Computed values

Task: estimate the r²SCAN result for Sc2Al [P63/mmc].
Answer: average volume per atom 21.3 Å3/atom

Task: estimate the r²SCAN result for chalcopyrite LiGaTe2.
Answer: average volume per atom 30.0 Å3/atom

Q: What does r2SCAN-L give for kesterite-type Cu2ZnGeSe4?
A: The average volume per atom is 22.1 Å3/atom.
In the lab, Cu2ZnGeSe4 (I-42m) shows a volume of 21.73 Å³/atom (diffraction).

Q: What does rev-vdW-DF2 give for TlAsS2 [P2_1/c]?
A: The average volume per atom is 26.1 Å3/atom.
In the lab, it shows a volume of 25.61 Å³/atom (diffraction).

Q: What does optB88-vdW give for delafossite CoPdO2 [R-3m]?
A: The average volume per atom is 10.5 Å3/atom.

Q: What does GGA-PBEsol give for B2 ZrRu?
A: The average volume per atom is 16.9 Å3/atom.
Measurements on it find a volume of 17.16 Å³/atom (diffraction).

Task: estimate the AM05 result for rock salt YbAs.
Answer: average volume per atom 23.2 Å3/atom
In the lab, it shows a volume of 23.12 Å³/atom (diffraction).

Task: estimate the r2SCANh result for marcasite-type OsSb2.
Answer: average volume per atom 21.4 Å3/atom
Experiment gives OsSb2 (Pnnm) a volume of 20.95 Å³/atom (diffraction).

Q: What does SCAN give for chalcopyrite LiInTe2 [I-42d]?
A: The average volume per atom is 33.2 Å3/atom.

Task: estimate the rVV10 result for orthorhombic SiS2.
Answer: average volume per atom 24.2 Å3/atom
Measurements on SiS2 (Ibam) find a volume of 24.65 Å³/atom (diffraction).

Q: What does BLYP give for Bi6Cu3S10I [Pnma] (remark: it relaxed far from the starting structure)?
A: The average volume per atom is 27.6 Å3/atom.
In the lab, Bi6Cu3S10I (Pnma) shows a volume of 23.98 Å³/atom (296 K, diffraction).

Task: estimate the SCAN result for half-Heusler LuPtBi.
Answer: average volume per atom 23.6 Å3/atom

Task: estimate the r²SCAN result for tetragonal NaBH4 [P4_2/nmc].
Answer: average volume per atom 8.8 Å3/atom

Q: What does MACE-MPA-0 (a learned potential that was trained on PBE), at its own relaxed structure and not DFT's give for CaC2-type KO2?
A: The average volume per atom is 18.1 Å3/atom.
In the lab, KO2 (I4/mmm) shows a volume of 18.16 Å³/atom (diffraction).

Q: What does revPBE give for CsBa2SnS4Cl [P2_1/c]?
A: The average volume per atom is 33.8 Å3/atom.
Experiment gives it a volume of 30.44 Å³/atom (153 K, diffraction).

Task: estimate the r2SCAN+D3 result for BaB6 [Pm-3m].
Answer: average volume per atom 11.0 Å3/atom
Experiment gives it a volume of 11.11 Å³/atom (diffraction).